Simulation summary

compound & symmetry & case & measured & functional & remark & result \\
\hline
Sn$_{2}$ScKO$_{6}$ & No. 38 & lattice parameters set to KScTi$_{2}$O$_{6}$ values & - & r²SCAN & - & electron effective mass m* 0.31 m_e \\
SnCuO$_{2}$ & - & 2D sheet & - & r²SCAN & - & theoretical energy band gap 0.00 eV \\
SnHfSr$_{2}$O$_{6}$ & No. 87 & uniaxial strain ε = -1% along [110] & - & SevenNet-0+D3(BJ) (machine-learned potential) & - & lowest optical phonon frequency at Γ (imaginary shown as negative) -79.49 1/cm \\
vanadyl molybdate & No. 38 & lattice parameters set to NbMoO$_{5}$ values & - & GGA-PBEsol & - & magnetic moment 0.10 μB/atom \\
ordered CdI$_{1.5}$Cl$_{0.5}$ & No. 166 & +1.6% (0001) biaxial strain & - & PBE+D3(BJ) & - & lowest optical phonon frequency at Γ (imaginary shown as negative) 34.78 1/cm; relative permittivity ε$_{r}$ (electronic contribution, averaged over directions) 4.723; directionally averaged long-wavelength refractive index 2.173 \\
ordered PbSe$_{0.25}$Te$_{0.75}$ & No. 166 & -1.2% (0001) biaxial strain & - & CHGNet 0.3.0 (machine-learned potential) & - & energy relative to the unstrained structure 0.539 meV atom⁻¹; average of the two in-plane principal stresses (tension taken as positive) -0.216 GPa \\
ReWSe$_{2}$Te$_{2}$ & No. 156 & - & - & DFT-LDA & doubtful: it includes the strain energy of another functional's geometry & formation energy from the elements -0.12 eV/atom \\
AlB$_{7}$N$_{8}$ & No. 187 & - & - & PBE+D3(BJ) & - & volume 9.9 Å³ per atom \\
hexagonal cadmium telluride & No. 186 & - & CdTe (P63mc): band gap = 1.47 eV (film, UV-Vis absorption) & r²SCAN & - & theoretical lowest direct bandgap 1.200 eV \\
Pb4S2SeTe & R3m & - & - & GGA-PBE & - & formation energy from the elements -0.50 eV/atom \\
TaFe2 & Fd-3m & on the lattice of ZrFe2 & - & GGA-PBEsol & - & near-E$_{F}$ spin polarization -36.36 %; maximum local spin moment 1.634 Bohr magnetons \\
ordered Sn$_{0.25}$Si$_{0.75}$O$_{2}$ & No. 5 & - & - & HSE06@PBE & - & theoretical energy band gap 5.43 eV \\
As2Se3 & C2/m & +1% biaxial strain in the (100) plane & - & PBE+D3(BJ) & without LO-TO splitting & highest-frequency Γ mode without LO–TO splitting 238 1/cm \\
Fe3Co4Pt & Cmmm & +2.4% uniaxial strain along [001], other dimensions held & - & AM05 & - & magnetic moment 1.91 μB/atom \\
ordered HgS$_{0.5}$Te$_{0.5}$ & No. 156 & - & - & PBE0 & doubtful: the run may have ended in a false, metastable or unconverged electronic or spin state & theoretical energy band gap 0.50 eV \\
NiFeB$_{2}$ & No. 38 & - & - & GGA-PBEsol & - & density of states N(E) averaged over approximately E$_{F}$ ± 0.2 eV 0.448 states/eV per atom; average Fermi velocity 3.077 10⁵ m/s; near-E$_{F}$ spin polarization 6.28 %; maximum local spin moment 0.988 Bohr magnetons \\
ordered In$_{0.5}$Sc$_{0.5}$N & No. 156 & - & - & DFT-LDA & - & theoretical energy band gap 1.46 eV \\
thortveitite-type manganese pyrovanadate & - & +2% (100) biaxial strain & Mn2V2O7 (beta, monoclinic, C2/m): a = 6.713, b = 8.725, c = 4.969 Å (diffraction, on the paper's own axes); unstrained Mn2V2O7 (thortveitite type, C2/m): density = 3.79 g/cm³ (pycnometry) & r²SCAN & - & b-axis length 8.895 Å; c lattice constant 5.110 Å; volumetric mass density 3.863 g cm⁻³; ⟨d$_{NN}$⟩ 1.804 Å; shortest Mn–neighbor distance in the first coordination shell 2.068 Å \\
AuSbBr$_{4}$ & No. 10 & P = 1 GPa & - & HSE & - & theoretical energy band gap 1.39 eV \\
NiPt$_{3}$Co$_{2}$ & No. 12 & -0.5% (001) biaxial strain & - & GGA-PBEsol & - & magnetic moment 0.87 μB/atom \\
MgZnO2 & P3m1 & - & - & rigid-ion Morse (force field) & - & volume 11.8 Å³ per atom \\
BiSBr & - & sheet, +1.5% biaxial strain in its plane & - & PET-OMat-S (machine-learned potential) & - & energy relative to the unstrained structure 3.001 meV atom⁻¹; average in-plane stress (tensile positive) 0.817 N/m \\
Pb$_{2}$Fe$_{21}$Ge$_{6}$ & No. 225 & - & - & GGA-PBE & - & formation energy from the elements 0.22 eV/atom \\
Ca2InTaO6 & P4/mmm & - & - & r2SCAN+rVV10 & - & lowest optical phonon frequency at Γ (imaginary shown as negative) -155.8 1/cm \\
Pt2NiCu3 & P-3m1 & - & - & GGA-PBE & - & magnetic moment 0.14 μB/atom \\
anti-Ruddlesden–Popper Ca$_{4}$As$_{2}$O & No. 139 & - & - & GGA-PBE & - & theoretical energy band gap 1.22 eV \\
Sn4Si3C & P3m1 & - & - & PET-MAD-S 1.6 (machine-learned potential) & - & elastic stiffness constant C$_{11}$ 26.65 GPa; elastic stiffness constant C$_{12}$ 91.01 GPa; elastic stiffness constant C$_{13}$ 40.58 GPa; elastic stiffness constant C$_{33}$ 139.0 GPa; elastic stiffness constant C$_{44}$ 23.55 GPa \\
MoTiSe$_{4}$ & No. 187 & - & - & PBE+D3(BJ) & - & formation energy from the elements -0.82 eV/atom \\
cubic perovskite strontium ferrate(IV) & No. 221 & - & bulk modulus = 146 GPa & SevenNet-0 (machine-learned potential) & - & incompressibility 116 GPa \\
ordered Hf$_{0.5}$Zr$_{0.25}$Ti$_{0.25}$O$_{2}$ & No. 6 & +1.5% (010) biaxial strain & - & GGA-PBE & doubtful & harmonic mean of the directional hole effective masses 1.304 m_e \\
In2GaAl2Sb5 & Cm & - & - & HSE06@PBE & - & theoretical lowest direct bandgap 1.003 eV \\
AlCu$_{2}$Mo & No. 216 & lattice parameters set to NiCu$_{2}$Al values & - & LAK & doubtful & maximum local spin moment 1.866 Bohr magnetons \\